DFT results

With r²SCAN, we obtain for Ce3Ni3Sb4 (I-43d) a magnetization M of 0.00 μB/atom.

With r²SCAN, we obtain for MnFe6Co4Al (Pmm2, No. 25) a magnetization M of 0.00 μB/atom.

Calculations on the (103) surface of SrB2C2 (I4/mcm) with r²SCAN yield a surface energy γ of 1.38 J/m².

Calculations on Ca15Eu(O2)16 (Cm, No. 8) with r²SCAN (remark: the magnetic order is undecided) yield a site magnetic moment (max.) of 6.66 μ_B, a Js of 0.14 T and a ferromagnetic stabilization energy relative to the lowest competing magnetic order of 0.0 meV per magnetic atom.

With r²SCAN, we obtain for Li23Zr12N23 (P31m, No. 157) a density ρ of 4.32 g cm⁻³, a formation energy ΔEcp relative to the most competing phases of 31 meV atom⁻¹ and an energy of cohesion of 4.98 eV per atom.

Calculations on Li2GaAlO4 (R-3m, No. 166) with r²SCAN yield a shear modulus G of 100 GPa and an elastic modulus of 245 GPa.

With PBEsol, we obtain for CaRh3Ga2 (P6/mmm, No. 191) a shear modulus G of 69 GPa and an elastic modulus of 177 GPa.

Calculations on neutral V_{N} in PdTi39N40 (I4/m, No. 87) with r²SCAN yield a net moment change per monovacancy (ΔM_vac) of 0.00 μ_B.

With r2SCAN+rVV10, we obtain for Cu3Sb (P63/mmc) a cell volume per atom of 14.3 Å³/atom.

With r²SCAN, we obtain for the (017) surface of Ru4Si3 (Pnma, No. 62) a surface energy γ of 2.11 J/m².

With r²SCAN, we obtain for ScPt2Sn (Fm-3m) a cell volume per atom of 17.7 Å³/atom. Experiment gives it a volume of 17.28 Å³/atom (diffraction).

With r²SCAN, we obtain for K24Ir8O33 (Cmm2, No. 35) (remark: the magnetic order is undecided) a site magnetic moment (max.) of 0.66 μ_B, a Js of 0.00 T and a ferromagnetic stabilization energy relative to the lowest competing magnetic order of -2 meV per magnetic atom.